akimotoite (magnesium metasilicate) by DD-RSH-CAM => calculated energy band gap 10.27 eV; vs observed: MgSiO3 (enstatite, Pbca): band gap = 8.8 eV (300 K, normal-incidence specular reflectance)
In2Sc3Ga2N7 (indium scandium gallium nitride) in I4mm, #107 by r²SCAN => calculated energy band gap 0.61 eV
Cd2Zn3Se5 (cadmium zinc selenide) in I-4m2, #119 by GW (G0W0@HSE06) => calculated energy band gap 2.24 eV
K2MgC2O6 in R-3m by r²SCAN => calculated energy band gap 4.79 eV
SnSSe in P63mc by HSE06@PBE => calculated energy band gap 1.38 eV; vs observed: SnSSe (alloy, P-3m1): band gap = 1.59 eV (nanostructure, diffuse reflectance)
Si2BiO3 in Cmcm by TPSS => calculated energy band gap 0.00 eV
Si3Ge5 in R3m, #160, biaxially strained by +3% in the (0001) plane by r2SCAN+rVV10 => calculated energy band gap 0.21 eV
CoGeNi2Si4 in Pmm2 by OFR2 => calculated energy band gap 0.00 eV
CaBiF6 (calcium bismuth fluoride) in R-3, #148 by optPBE-vdW => calculated energy band gap 0.00 eV
AgNCO in R3m, #160 by HSE06 => calculated energy band gap 3.40 eV
Pb3SnS2Se2 in Pmm2, #25, +0.5% strain applied along the [100] axis by HSE06 => calculated energy band gap 0.39 eV
MnFe2Ni intermetallic in P4/mmm, #123, biaxially strained by +0.8% in the (001) plane by PBEsol+DMFT => calculated energy band gap 0.00 eV
CrTa4NbB6 (chromium tantalum niobium boride) in P2/m, #10, keeping the CrTa4NbC6 lattice by HISS => calculated energy band gap 0.00 eV
Hf3Ta4N7 (hafnium tantalum nitride) in C2/m, #12 by SOGGA => calculated energy band gap 0.00 eV
SrMnNiGe2 (strontium manganese nickel germanide) in F222, #22, F222 ordering by HSE06 => calculated energy band gap 0.00 eV
ZrSiC2 in P3m1, #156, biaxially strained by -1.5% in the (0001) plane by GGA-PBEsol (remark: doubtful: the gap is so narrow that the bands may be crossed or inverted) => calculated energy band gap 0.13 eV
Pb6SiS8 in F-43m, #216 by SG4 => calculated energy band gap 2.06 eV
MnCu2Zn intermetallic in P4/mmm, #123, biaxially strained by -1.5% in the (001) plane by r²SCAN => calculated energy band gap 0.00 eV
stannite CZGSe in I-42m, #121, (100) plane strained biaxially by +2%, remaining dimensions unchanged by HSE06 => calculated energy band gap 0.75 eV; vs observed: unstrained Cu2ZnGeSe4 (phase not stated): band gap = 1.6 eV (direct)
RbYS2 in R-3m, +1.2% shear strain between [11-20] and [0001] by GLLB-SC => calculated energy band gap 4.56 eV; vs observed: RbYS2 (R-3m): optical gap = 4.04 eV (at room temperature, from photoluminescence excitation spectra, on an Eu-doped single crystal)
Sc4H11F in Cm, #8 by HSE06 => calculated energy band gap 0.00 eV
Pt2Cu4Al in C2/m by TM => calculated energy band gap 0.00 eV
AuS2Cl in C2221, #20, +1% strain along the [100] axis, no transverse cell relaxation by TASK => calculated energy band gap 1.46 eV
scheelite-type CaMoO4 in I41/a, +4.5% shear strain between [110] and [001] by r²SCAN => calculated energy band gap 3.77 eV; vs observed: unstrained CaMoO4 (I41/a): band gap = 4.76 eV (single crystal, optical absorption edge)
Hf2NbSe3Te3 in P3m1 by rev-vdW-DF2 => calculated energy band gap 0.00 eV
Ba3CaRu2S9 in P-3m1 by HSE06 => calculated energy band gap 0.00 eV
cubic double perovskite strontium aluminum tantalate by HSE06 => calculated energy band gap 5.21 eV
ScCrW4 in Cm, at 6 GPa by HSE12 => calculated energy band gap 0.00 eV
Nb4W2Si3Ge in Amm2, #38 by HISS => calculated energy band gap 0.00 eV
alpha-magnesium pyrovanadate in P21/c, #14, -1% strain applied along the [010] axis by GGA-PBEsol => calculated energy band gap 3.20 eV
LuSeH in P-6m2, #187 by HSEsol => calculated energy band gap 2.04 eV
Ga2Al2NP3 in P3m1, #156 by HSE06 => calculated energy band gap 0.90 eV